How well do first-principles methods describe Cs2TiI6 (Fm-3m)?

Band gap. Calculations give 1.54 eV with mBJ, 0.82 eV with optB88-vdW, 1.06 eV with r²SCAN+D3(BJ)-ATM, 1.41 eV with MS0, 2.30 eV with HSE12, 0.80 eV with LDA (VWN), 2.63 eV with an optimally tuned hybrid with spin-orbit coupling, 1.09 eV with r2SCAN meta-GGA, 0.84 eV with N12, 1.02 eV with r²SCAN+rVV10, 0.89 eV with DFT (PBE), 1.79 eV with HSE06 hybrid DFT, 0.86 eV with BLYP and 0.74 eV with DFT (PBEsol). Experiment gives 1.02 eV (optical gap, powder, indirect optical onset).

Lattice constant a. Calculations give 11.64 Å with r2SCAN meta-GGA and 11.74 Å with HSE06 hybrid DFT. Experiment gives 11.5 Å.